DFT results

When CaCu5 in P6/mmm is calculated with revTPSS, the electronic density of states near the Fermi level (within about 0.4 eV) is 0.394 states/eV per atom.
When a sheet of Zn2PBr in P3m1 (1 layer) is calculated with PBE+D3(BJ), the cleaving energy is 0.3 J/m².
When MgSc2Ga2(1 0 0) in P4/mbm (10.8 Å thick film) is calculated with DFT (PBEsol), the vacuum work function is 3.6 eV.
When Ge2Bi2Te5 in Cm is calculated with PET-OMat-S (machine-learned potential), the atomic volume is 34 Å^3/atom.
We ran DFT (PBE) on MoGeSi(1 1 0) in I4mm (4.6 Å thick film) and found that its vacuum work function is 4.4 eV.
When the (11-20) surface of MoOs in P-6m2 (8.3 Å film) is calculated with DFT (PBE) (remark: doubtful: it includes the strain energy of another functional's geometry), the surface energy σ is 3.0 J/m².
We ran DFT (PBEsol) on the (100) surface of TaGa2Al in I-4m2 (5.7 Å film) and found that its surface energy σ is 2.0 J/m².
We ran DFT (PBEsol) on TiNbO4 in I-4m2 and found that its magnetic moment per atom is 0.1 μB/atom.
When PdNiSi2 in P21/m is calculated with DFT (PBEsol), the atomic volume is 13 Å^3/atom.
When the neutral V_Al defect (site 2 of 2) in InAl2As3 in P3m1 (periodic cell with 24 atoms) is calculated with PBE+D3(BJ) (remark: doubtful: the moment doesn't fit the electron count, so bands are partly filled on this k-mesh), the theoretical ε(lowest unoccupied) − ε(highest occupied) is 0.000 eV.
When ordered In0.6Ga0.4As in Imm2 is calculated with SevenNet-l3i5 (machine-learned potential), the lowest optical phonon frequency at Γ (imaginary shown as negative) is 48.01 cm^-1.
When As2Se3 in C2/m is calculated with PBE+D3(BJ), the theoretical direct band gap is 0.623 eV. As measured, As2Se3 (phase not stated) has a smallest direct gap of 2.2 eV (single crystal, optical absorption and photoconduction).
We ran HSE06@PBE on the (11-20) surface of Rb2PdC2 in P-3m1 (8.0 Å film) and found that its theoretical band-gap energy is 1.8 eV. When Rb2PdC2 (P-3m1) is measured, the optical gap is 2.77 eV (at the absorption edge's inflection point, at an unstated temperature, by diffuse reflectance, on a powder).
When MnFe3Pt5Ni7 in P2 is calculated with DFT (PBEsol), the Fe–neighbour distance averaged over the 12 closest atoms is 2.586 Å and the Mn–neighbour distance averaged over the 12 closest atoms is 2.623 Å.
We ran AM05 on NaCl-type BaTe(1 1 0) (19.7 Å thick film) (remark: doubtful: it includes the strain energy of another functional's geometry) and found that its surface energy σ is 0.5 J/m².
We ran DFT (r2SCAN) on Hf substituting for Nb in rock-salt NbC in Fm-3m (1 in 16) and found that its a is 4.490 Å, its mean dopant–neighbour distance over the 6 closest atoms is 2.258 Å and its volumetric strain based on volume per atom is 0.605 %.
We ran revTPSS on the neutral Li_Na defect in Na2LiSbO4 in P-6m2 (-1% biaxial strain in the (0001) plane of the ordered structure, 32-atom supercell, referenced to the pure elements) (remark: doubtful: it includes the strain energy of another functional's geometry) and found that its defect formation enthalpy ΔHf is -0.3 eV.
When the O_N defect (next to 6 Zr) in ordered Hf0.25Zr0.75N in Pm-3m (1-in-32 replacement) is calculated with DFT (r2SCAN), the a is 4.570 Å, the mean dopant–neighbour distance over the 6 closest atoms is 2.376 Å and the volumetric strain based on volume per atom is 0.057 %.
When wurtzite InAs in P63mc is calculated with MACE-MPA-0+D3(BJ) (machine-learned potential), the atomic volume is 29 Å^3/atom. Experimentally, InAs (F-43m) has a volume of 27.79 Å³/atom (diffraction).
When BAlAsSb(11-20) in R3m (3.9 Å thick film) is calculated with PBE+rVV10L (remark: doubtful: it includes the strain energy of another functional's geometry), the surface energy σ is 0.7 J/m².
When the neutral V_Ge defect in α-GeTe in R3m (in the germanium-rich limit, using a cell of 32 atoms) is calculated with PET-OMat-S (machine-learned potential), the defect formation enthalpy ΔHf is 0.4 eV.
When the neutral V_Zn defect in Zn2SiO4-II (supercell size: 28 atoms, reference: pure elements) is calculated with DFT (r2SCAN) (remark: doubtful: it includes the strain energy of another functional's geometry), the defect formation enthalpy ΔHf is 7.2 eV.
We ran PBE+D3(BJ) on GaBNAs in P-6m2 (remark: doubtful) and found that its ε(0) is 16.
We ran r²SCAN+rVV10 on the neutral V_Bi defect in GeBiSbTe4 in R3m (supercell size: 28 atoms, reference: pure elements) and found that its defect formation enthalpy ΔHf is 2.1 eV.